First-principles data

Measurements on Ca2GeO4 (γ, olivine type, Pnma) find a density of 3.53 g/cm³.
Task: estimate the r2SCAN meta-GGA result for Ca2GeO4 (space group Pbca).
Answer: crystal density 4.41 g/cc, formation energy ΔEcp relative to the most competing phases 95 meV per atom and crystal binding energy relative to isolated atoms 5.48 eV atom⁻¹

Q: What does r2SCAN+rVV10 give for AlBa3Sb3 (space group Cmce)?
A: The V/N is 38 A^3/atom.

Task: estimate the r2SCAN meta-GGA result for N7Sr4Ti4 (space group P-42m) (remark: the magnetic order is undecided).
Answer: total magnetic moment per atom 0.1 μB/atom

Task: estimate the r2SCAN+rVV10 with independent particles and HSE06's gap, at long wavelengths result for Br2Hg2S2Sn (space group P2_1/c).
Answer: independent-particle birefringence Δn in the long-wavelength limit 0.071 and index of refraction n(λ → ∞) at the independent-particle level 2.48

Task: estimate the r2SCAN meta-GGA result for Ge2Ir3 (space group Pnma).
Answer: V/N 16 A^3/atom

Q: What does DFT (PBEsol) give for a CoGe2(111) slab (space group Fm-3m) (spin-restricted)?
A: The γ_surf is 1.1 J m-2.

Task: estimate the r2SCAN, from the optical spectrum result for U2Re2C3 (space group C2/m) (wavelength: 633, thickness: 10).
Answer: intraband plasma energy ħω_p 1.81 eV

Q: What does r2SCAN meta-GGA give for Bi2CaF10Sr6 (space group I4/mmm)?
A: The a* value is 18.

Q: What does HSE06 hybrid DFT give for GePS (space group Pnma) (temperature: 300)?
A: The κL along c at 300 K (HSE06, phonon BTE) is 4.31 W m⁻¹ K⁻¹.

Task: estimate the r2SCAN+rVV10 result for a STeTh(10-14) slab (space group R3m) (remark: may be polar).
Answer: γ_surf 0.6 J m-2

Q: What does Boltzmann equation in the hybrid HSE06 give for CuO2Zn (space group P4_2/mmc) (temperature: 300) (remark: without scattering by spins)?
A: The directionally averaged HSE06 κL at 300 K is 33.4 W m⁻¹ K⁻¹, the LTC in the most thermally resistive direction at 300 K from the phonon Boltzmann equation at the HSE06 level is 16.73 W m⁻¹ K⁻¹ and the anisotropy factor κ_lat(max)/κ_lat(min) at T = 300 K from the BTE with the HSE06 hybrid functional is 2.50.

Q: What does r2SCAN meta-GGA give for Cs4Ga12HgP4Sb6 (space group R3)?
A: The V/N is 27 A^3/atom.

Q: What does r2SCAN meta-GGA give for a norbergite-type Al3BO6(101) slab?
A: The γ_surf is 1.7 J m-2.

Q: What does PBEsol, with HSE06's band energies give for AsGaSeSi (space group P-6m2)?
A: The product of the hole mobility and the 3/2 power of the relative DOS effective mass is 100 cm²/(V s) and the basal-plane hole mobility is 150 cm²/(V s).

Task: estimate the r2SCAN meta-GGA result for Fe13Ga3 (space group Amm2).
Answer: maximum magnetic moment on an individual atom 2.79 μB, μ_0M_s 2.03 T, absolute value of the spin polarization at EF 43 % and energy of the lowest non-ferromagnetic order relative to the ferromagnetic state 108 meV per magnetic atom

Q: What does r2SCAN+DMFT at 600 K with no U on the anions give for LiNi2O4 spinel (double counting: following, bands: r2scan, kelvin: 600, wavelength: 5000)?
A: The band gap in the paramagnetic state (DMFT optics) is 0.0 eV, the DMFT reflectance at 5000 nm is 88 %, the absorption coefficient at a wavelength of 5000 nm from dynamical mean-field theory is 24.4 per μm, the conductivity spectral weight from 0 to 0.5 eV in DMFT, normalised to its band-theory value is 81 %, the flat-surface solar absorptivity calculated by DMFT is 66 % and the DMFT-calculated visible light transmission (VLT) through a 10 nm metal layer is 38 %.

Task: estimate the the Boltzmann equation for a metal (on r2SCAN's electron-phonon coupling, with PBEsol's spin-orbit correction) result for BaPt3Zn2 (space group P6/mmm) (spin-orbit: if heavy).
Answer: phonon-limited electrical resistivity at 300 K (r2SCAN, including any spin-orbit correction) 12.50 micro-ohm cm, phonon-limited resistivity along the most conductive direction at 300 K 6.21 micro-ohm cm, maximum-to-minimum directional resistivity ratio 4.09, electron mean free path λ at 300 K (r2SCAN, with any SOC correction) 12.4 nm, τ_Drude (300 K, r2SCAN, SOC-corrected where applicable) 16.6 fs and line resistivity at 8 nm linewidth and 300 K (square cross-section, r2SCAN with any spin-orbit coupling correction) 10.7 micro-ohm cm

Task: estimate the r2SCAN+rVV10 result for As4Ta5 (space group I4/m).
Answer: minimum plasma frequency over all directions 2.29 eV, intraband plasma frequency maximised over crystal directions 3.40 eV, ωp (E ∥ a) 2.29 eV, plasma energy along the b direction 2.29 eV, intraband plasma frequency for c-axis polarisation 3.40 eV and Fermi velocity (RMS average) 4.15 10⁵ m/s

In the lab, Fe3Sn (P63/mmc) shows a volume of 13.98 Å³/atom (diffraction).
Q: What does r2SCAN meta-GGA give for D019 Fe3Sn?
A: The V/N is 14 A^3/atom.

Task: estimate the r2SCAN's bands fitted to HSE06's (with spin-orbit coupling) result for ScSe2Te2Y (space group P-1) (temperature: 600, bands: hse06, carriers: electrons, doping: 19).
Answer: electronic band gap used (HSE06 hybrid functional, spin-orbit effects included) 0.59 eV

Task: estimate the r2SCAN meta-GGA result for Al5Au3Lu2 (space group Cmc2_1).
Answer: intrinsic resistivity at 300 K 26 micro-ohm cm

Task: estimate the r2SCAN meta-GGA result for an Al5Cu4Ni(20-1) slab (space group C2/m) (spin-restricted).
Answer: γ_surf 1.6 J m-2

Experiment gives ZrN (Fm-3m) a density of 7.32 g/cm³ (theoretical density). Experiment gives ZrN (NaCl type, Fm-3m) a cohesive energy of 7.48 eV per atom.
Task: estimate the r2SCAN meta-GGA result for ZrN (space group P63/mmc) (no spin).
Answer: crystal density 7.23 g/cc, crystal binding energy relative to isolated atoms 7.18 eV atom⁻¹ and DOS at EF 0.099 per eV per atom

Q: What does r2SCAN's bands fitted to HSE06's (with spin-orbit coupling) give for ScSe2Tl (space group R-3m) (temperature: 300, bands: hse06, carriers: electrons, doping: 19)?
A: The electronic band gap used (HSE06 hybrid functional, spin-orbit effects included) is 0.88 eV.